First-principles data

V3Co2 (C2/c) by PBEsol -> heat of formation -0.06 eV per atom
SnCuLa3Se7 (P63), -1% (0001) biaxial strain by HSE06 -> computed min. direct gap 2.222 eV
KAuS2O8 (P-1) by MACE-MPA-0 (machine-learned potential) -> volume per atom 16.1 Å³/atom [measured: KAuS2O8 (C2/c): volume 13.87 Å³/atom (diffraction)]
GaAl2P3 (Cc), +1% uniaxial strain along [100] by HSE06 -> computed min. direct gap 2.669 eV, hole effective mass (harmonic mean over directions) 0.317 m₀, E_strained − E_unstrained 0.866 meV/atom, uniaxial stress (+ tensile, − compressive) 1.408 GPa
Zn2MgCaSe4 (Imm2) by LDA -> conduction-band effective mass 0.15 m₀
NiMn7 (Pmmm), +3% (001) biaxial strain by MEAM (force field) -> volume per atom 12.5 Å³/atom
InTiF6 (R-3) by PBEsol -> total magnetic moment per atom 0.12 μ_B/atom
In5Ni (I4/mcm), -0.75% (001) biaxial strain by r2SCAN -> unit-cell edge length a 6.969 Å, unit cell dimension c 10.92 Å, mass density 7.927 g cm⁻³, ⟨dNN⟩ 2.830 Å, shortest Ni–neighbor distance in the first coordination shell 2.729 Å, d_max from Ni to its first coordination shell 2.880 Å
TiSiC2 (P63mc), -1.5% uniaxial strain parallel to [11-20] by MACE-MPA-0 (machine-learned potential) -> volume per atom 11.8 Å³/atom
CuPtPd4Au2 (I4/mmm) by PBEsol+DMFT -> largest lasting magnetic moment of any d shell in the paramagnetic regime 0.064 μ_B, max. d-shell μ_inst 0.689 μ_B, quasiparticle mass enhancement 1/Z 1.072
NiCuBaF6 (C2) by PBEsol -> largest on-site spin moment 1.713 μ_B
Zn2SbMn3O8 (R-3m) by r2SCAN (remark: not the ground state) -> density of states within about 0.4 eV of the Fermi energy 0.220 states/eV per atom, spin polarization ratio near the Fermi energy 97.96 %, arithmetic mean of the Voigt and Reuss shear moduli 59.00 GPa, E_VRH 157.4 GPa, C11 236.8 GPa, C12 122.1 GPa
GaKBr6 (P1), fixed RbGaBr6 cell by PBEsol (remark: doubtful) -> conduction-band effective mass 1.96 m₀
Sn2Mg2P3As (C2) by HSE06 -> volume per atom 25.6 Å³/atom
LaC2 (Fm-3m), fixed LaN2 cell by AM05 -> density of states within about 0.2 eV of the Fermi energy 0.865 states/eV per atom, average electron speed at the Fermi level 5.146 10⁵ m/s
MoTa2Si2C5 (P3m1), 21% unlike-species pairs, P3m1 ordering by r2SCAN -> volume per atom 12.4 Å³/atom